Computed values

α-PbF2
functional: HSE06 with spin-orbit coupling
calculated E_gap: 5.11 eV
experiment: PbF2 (cubic, Fm-3m): band gap = 5.0 eV

orthorhombic PtO2 (space group Pbcn, #60)
functional: r2SCAN
calculated E_gap: 0.63 eV
experiment: PtO2 (P-3m1): band gap = 1.8 eV (nanostructure, quoted from Jin et al.)

VS3 (space group P1)
functional: HSE06
calculated E_gap: 1.09 eV

LiIn4P3Te2 (space group I-4m2)
functional: HSE06
calculated E_gap: 1.47 eV